According to GGA-PBEsol, orthorhombic Fe$_{2}$Pd$_{3}$Pt$_{2}$Ni in Amm2, No. 38 (at the lattice parameters of Fe$_{2}$Co$_{3}$Pt$_{2}$Ni) has a magnetization M of 0.78 μB per atom.

At the r²SCAN level, rhombohedral Hf$_{2}$Zr$_{2}$C$_{3}$O in R$\bar{3}$m, No. 166 (P = 15 GPa) shows a second-order elastic constant C$_{33}$ of 479.0 GPa, a second-order elastic constant C$_{44}$ of 202.8 GPa, a Voigt-Reuss-Hill Poisson ratio ν$_{VRH}$ of 0.232, a longitudinal wave speed c$_{L}$ in a polycrystal of 7.213 km s⁻¹, a transverse acoustic velocity v$_{T}$ in polycrystalline form of 4.261 km s⁻¹ and an elastic Debye temperature θ$_{D}$ of 616.0 K.

According to GGA-PBEsol, hexagonal Zr$_{2}$SiC in P6$_{3}$/mmc, No. 194 has an average volume per atom of 15.8 Å^3/atom.

At the r²SCAN+D3(BJ) level, 1T'-TaTe$_{2}$ in C2/m, No. 12 (P = 1.5 GPa) shows a cell length a of 14.55 Å, a unit cell dimension b of 3.636 Å, a cell length c of 9.296 Å, a density of 9.427 g cm⁻³, an average distance from each atom to its closest neighbor of 2.728 Å and a d$_{min}$(Ta–first shell) of 2.657 Å. When TaTe2 (C2/m) is measured, a = 14.76, b = 3.63, c = 9.32 Å (X-ray diffraction at room temperature, on the paper's own axes). When TaTe2 (C2/m) at ambient pressure is measured, the density is 9.4 g/cm³.

According to MACE-MPA-0 (machine-learned potential), Sr3Ge2O7 in I4/mmm (+3% uniaxial strain along [110], other dimensions held) has an E$_{strain}$ of 8.877 meV atom⁻¹ and a stress along the uniaxial loading direction (positive for tension) of 7.216 GPa.

According to SOGGA, hexagonal PtAu$_{5}$ in P$\bar{6}$2m, No. 189 ([1$\bar{1}$00] axis strained uniaxially by -3%) has a DOS within ~0.2 eV of E$_{F}$ of 0.338 states/eV per atom.

At the SevenNet-l3i5 (machine-learned potential) level, trigonal Zr$_{3}$TiBi$_{4}$ in P3m1, No. 156 shows a B$_{0}$ of 71 GPa.

At the rev-vdW-DF2 level, H₂AlCl₅ in P1, #1 shows an electron band mass of 0.49 m₀.

At the EV93 level, ScSnH5 in Immm shows a computed energy band gap of 0.00 eV.

According to SevenNet-0 (machine-learned potential), monoclinic Ni$_{2}$In$_{5}$ in C2/m, No. 12 has an average volume per atom of 21.0 Å^3/atom.

According to SevenNet-l3i5 (machine-learned potential), orthorhombic Ti$_{3}$MoZn$_{2}$ in Cmmm, No. 65 has an average volume per atom of 15.8 Å^3/atom.

At the HSE12s level, hcp Li in P63/mmc shows an average volume per atom of 20.9 Å^3/atom. When it is measured, the volume is 21.34 Å³/atom (78 K, diffraction).